Calculated properties

Compound  Symmetry  Case  measured  Functional  Remark  Ionization energy [eV]
rhombohedral ordered AlP0.5As0.5  R3m  (11-20) surface, 7.9 Å thin film  -  PBE  -  5.54
CdI2-type SnSe2  -  2D form, thickness of 2 layers  -  LDA  -  6.10
zinc-blende GaAs  -  (1 1 0) surface, 16.3 Å thin film  ionisation energy = 5.56 eV ((110) face)  PBEsol  -  4.92
orthorhombic ZrGeO4  Cmmm  (0 1 0) surface, 16.9 Å thin film  -  r²SCAN  -  7.44
rhombohedral ordered AlP0.75As0.25  R3m  (11-20) surface, 9.8 Å thin film  -  PBEsol  -  5.58
ZrSn2S6  -  2D form  -  r²SCAN  -  6.99
trigonal Sc2GaN3  P-3m1  (10-10) surface, 5.4 Å thin film  -  rev-vdW-DF2  -  5.44
trigonal ordered Hg0.5Cd0.5Se  P3m1  (11-20) surface, 4.4 Å thin film  -  RPBE  -  5.62
monoclinic B3Al2As5  C2  (1 0 0) surface, 8.2 Å thin film  -  PBE  -  4.61
As2Se3  -  neutral vacant Se site (Va_Se) (site 1 of 3) in a sheet, 30-atom host supercell  -  PBE  doubtful  5.31
WMoSe3Te  Pmn21  sheet, 2 layers  -  PBE+D3(BJ)  doubtful  5.26
monoclinic NbOBrI  C2  2D form, thickness of 2 layers  -  LDA  -  5.50
alpha-PbF2  Pnma  (010) surface, 3.9 Å film  -  PBEsol  -  6.88
SbGaSe2S  -  sheet  -  PBE  -  5.49
trigonal In6As3SbP2  P31m  (10-10) surface, 12.9 Å thin film  -  PBEsol  -  5.00
anatase (TiO2)  -  (1 1 0) surface, 4.0 Å thin film  TiO2 (anatase, I41/amd): ionisation energy = 7.3 eV (valence band maximum relative to vacuum)  PBEsol  -  6.02
tetragonal CsKH2F4  I422  (1 0 0) surface, 11.9 Å thin film  -  PBEsol  doubtful: the cells may differ in a second way, such as a distortion that only some of them made, so their differences needn't come from the stated change  7.54
Al4PN3  -  2D form  -  RPBE  -  4.79
rhombohedral Si4C  R3m  (11-20) surface, 3.5 Å thin film  -  r²SCAN  -  5.22
rhombohedral K4ZnPAs  R3m  (11-20) surface, 5.6 Å thin film  -  PW91  -  1.60
orthorhombic SrBr2  Pnma  (1 0 0) surface, 17.3 Å thin film  -  PBEsol  -  7.07
orthorhombic PbSe  Cmcm  2D form, 1-layer-thick film  -  PBE  -  4.45
CsCdBr3  P63/mmc  (10-10) surface, 19.8 Å film  -  PBE0@PBE  -  6.96
hexagonal Ca4Sb2Se  P-6m2  (11-20) surface, 7.4 Å thin film  -  HSE06  -  3.92